Computed values

GW (G₀W₀@PBE) run on cubic ordered Mg₀.₇₅Zn₀.₂₅O in Pm3̄m, #221, (001) biaxial strain, ε = +1.6% finished: calculated band gap E_g = 4.01 eV
r2SCAN meta-GGA run on BiSbI₆, nanosheet, uniaxial strain of +2% parallel to the shortest primitive vector, no Poisson relaxation finished: ionization potential (IP) = 6.59 eV
TPSS run on cubic PbZrBa₂O₆ in Fm3̄m, #225, (111) biaxial strain, ε = +2% finished: volume = 15.9 Å³ per atom
SevenNet-0 (machine-learned potential) run on MgCu2-type Fe₂Zr finished: volume = 14.6 Å³ per atom [experiment: volume 14.83 Å³/atom (diffraction)]